First-principles data

Ba1 Cu1 Sn1 Zn1 (R3m) / HSE03 / lowest optical-branch frequency at the BZ center (negative for an imaginary mode) 57.48 cm⁻¹
Ca2MnAg3Ge4 (C222) / r²SCAN / volume 20.0 Å³/atom
MgRuPdIn (F-43m), -2.4% biaxial strain in the (111) plane, other dimensions held / GGA-PBEsol / lowest optical-branch frequency at the BZ center (negative for an imaginary mode) 168.6 cm⁻¹
Ga1 Nb1 Ru3 Ti1 (Amm2), -1.5% uniaxial strain along [001] / HSEsol / density of states within about 0.2 eV of the Fermi energy 0.110 states/eV per atom / strain energy per atom 3.431 meV atom⁻¹ / uniaxial stress (+ tensile, − compressive) -5.192 GPa
calcium nitride hydride (Ca2NH) (P-3m1) / PET-MAD-S 1.6 (machine-learned potential) (remark: without LO-TO splitting) / top zone-centre optical mode 756 cm⁻¹
Sn2SiSe6 (R-3) / r2SCAN+D3(BJ) / lowest optical-branch frequency at the BZ center (negative for an imaginary mode) 59.72 cm⁻¹
C1 Ta1 Ti1 (Cm), on the lattice of TaVC / r2SCAN+SOC / density of states within about 0.2 eV of the Fermi energy 0.642 states/eV per atom
KF (Fm-3m), -0.8% biaxial strain in the (111) plane / GGA-PBEsol (remark: without LO-TO splitting) / top zone-centre optical mode 188 cm⁻¹ [measured: unstrained KF (Fm-3m): highest zone-centre phonon 185.8 cm⁻¹]
Mg3 O4 Zn1 (Pm-3m), -3% uniaxial strain along [111] / WC / volume 9.4 Å³/atom
Nb1 O6 Sc1 Sr2 (C2/m) / AM05 / average electron effective mass 0.71 m0
As2 In4 N1 P1 (P3m1) / r²SCAN / heat of formation -0.14 eV atom⁻¹
As2 Ba2 Mn1 O2 Zn2 (I4/mmm) / GGA-PBEsol / magnetic moment per atom 0.51 μB/atom
Ag2Bi2S3Se (C2), on the lattice of Ag2Tl2S3Se / HSE / calculated bandgap energy 1.03 eV
Mg2SbN3 (Cmc21), on the lattice of Mg2AsN3 / DFT-LDA / calculated bandgap energy 2.02 eV
Al5C3N (P63mc), +2% biaxial strain in the (0001) plane, other dimensions held / r²SCAN / strain energy per atom 12.65 meV atom⁻¹ / average in-plane stress (σxx + σyy)/2 (tensile > 0) 8.568 GPa
Mg2 P4 Si1 Sn1 (I-4) / GLLB-SC / hole effective mass mh* harmonically averaged over directions 0.564 m0
Ni2PdPt3Sb6 (R-3) / r²SCAN / density of states within about 0.4 eV of the Fermi energy 0.498 states/eV per atom / max. Γ phonon freq. (computed cell) 218.4 cm⁻¹ / NiPtSb2–PdPtSb2 mixing energy (P-3m1 endmembers as reference) 11.57 meV atom⁻¹
Mn2OsSi (F-43m) / HSE (remark: not the ground state) / density of states within about 0.2 eV of the Fermi energy 0.155 states/eV per atom / DOS spin polarization near EF 97.26 % / GH 63.26 GPa / aggregate Young's modulus Y (VRH) 170.7 GPa / elastic stiffness coefficient c11 222.0 GPa / elastic stiffness coefficient c12 172.6 GPa
Ba2 La1 O6 Sb1 (R-3) / HSE (remark: doubtful: it includes the strain energy of another functional's geometry) / heat of formation -2.73 eV atom⁻¹
Mg1 Pd1 Si2 Y1 (F222) / WC / density of states within about 0.4 eV of the Fermi energy 0.242 states/eV per atom
Al1 In1 N2 (R-3m), +1.6% biaxial strain in the (11-20) plane, other dimensions held / DFT-LDA / calculated bandgap energy 1.57 eV [measured: Al0.5In0.5N (alloy, wurtzite, P63mc): optical gap 2.56 eV (film, sputtered on sapphire, degenerate n-type 10^20-10^21 cm-3, Burstein-Moss shifted)]
Nb1 Sc2 Zn1 (P4/mmm) / mBEEF / calculated bandgap energy 0.00 eV
chalcopyrite zinc tin phosphide (I-42d) / r²SCAN / lowest optical-branch frequency at the BZ center (negative for an imaginary mode) 86.20 cm⁻¹ / direction-averaged lattice contribution to the thermal conductivity at 300 K 37.61 W/(m·K) / in-plane (⊥ c) lattice thermal conductivity at 300 K 36.99 W/(m·K) / lattice thermal conductivity parallel to c (300 K) 38.84 W/(m·K) / mean phonon thermal conductivity κph at 300 K, excluding phonon-isotope scattering 43.25 W/(m·K) [measured: thermal conductivity 4.2 W/(m K) (polycrystal, 300 K, flash thermal diffusivity)]
Ag4CuAl5 (P-6m2) / r2SCAN+SOC / density of states within about 0.2 eV of the Fermi energy 0.213 states/eV per atom